Au2P3 (C2/m), +0.8% uniaxial strain along [010]; DFT-PBEsol; calculated band gap 0.0 eV
1T-molybdenum ditelluride, at 1 GPa; optB88-vdW; calculated band gap 0.0 eV; vs experiment: MoTe2 (2H hexagonal, P63/mmc) at ambient pressure: band gap = 0.83 eV
magnesium tin oxide (MgSn5O6) (Cm); HSE06+D3(BJ); calculated band gap 1.8 eV
Si3CGe2 (P3m1), at 8 GPa; GFN1-xTB (tight binding); calculated band gap 0.0 eV
lanthanum bismuth aluminum oxide (LaBiAl2O6) (P4_2/mcm); PBE+D3; calculated band gap 2.9 eV
LuNbO2Se2 (P-4m2), at 8 GPa; DFT-PBE; calculated band gap 0.0 eV
γ-Zn3P2O8 (P21/c); PBE0@PBE; calculated band gap 6.5 eV
thallium indium disulfide-III; DFT-HSE06; calculated band gap 0.8 eV; vs experiment: TlInS2 (monoclinic layered, C2/c): band gap = 2.23 eV (300 K, optical measurements)
monoclinic tungsten trioxide (P2_1/c), +1.6% biaxial strain in the (001) plane; LAK; calculated band gap 1.8 eV; vs experiment: WO3 (P21/c): band gap = 2.8 eV (n-type)
B2 ZrRu (Pm-3m); SCAN; calculated band gap 0.0 eV
Mg4TeSe3 (R3m), -2% biaxial strain in the (0001) plane; RPBE; calculated band gap 1.5 eV
GeBiSbTe4, two-dimensional structure; DFT-PBEsol; calculated band gap 0.4 eV
Hf2SnGeO8 (Immm), at 5 GPa; DFT-PBEsol; calculated band gap 2.1 eV
TaSi4C3Ge2 (P3m1); rev-vdW-DF2; calculated band gap 0.0 eV
tin diselenide, two-dimensional structure; DFT-PBE; calculated band gap 0.8 eV
Mo5B2Si (I4/mcm); DFT (LDA); calculated band gap 0.0 eV; vs experiment: band gap = 0 eV (Mo5SiB2 type (T2 phase), a metal, no gap)